Computed values

compound  symmetry  case  method  volume per atom [A^3/atom]  expt.
InTlH2S2  P-1, No. 2  -  rVV10  24  -
Ga2AuLa3  P4/mmm, No. 123  -  SOGGA  25  -
Sn3SiGe4  Amm2  -  r2SCAN+rVV10+SOC  27  -
Al4GaN2As3  I-4m2, No. 119  -  LAK  17  -
thortveitite (Sc2Si2O7)  -  -  r²SCAN  12  volume = 11.47 Å³/atom (diffraction)
InAg2NaCl6  R3, No. 146  -  PET-OMat-S (machine-learned potential)  25  -
gamma'-MoC  -  -  PET-OMat-S (machine-learned potential)  10  -
Ir3CaB  Pm-3m, No. 221  -  AM05  14  -
In2GaP3  I-4m2  at 8 GPa  PET-OMat-S (machine-learned potential)  22  -
CdLiKSe2  I-4m2, No. 119  -  r²SCAN  26  -
Nb4B2SnGe  P-6m2, No. 187  -  PET-MAD-S 1.6 (machine-learned potential)  16  -
OsBaO3  Pm-3m, No. 221  pressure: 4 GPa  r²SCAN  13  -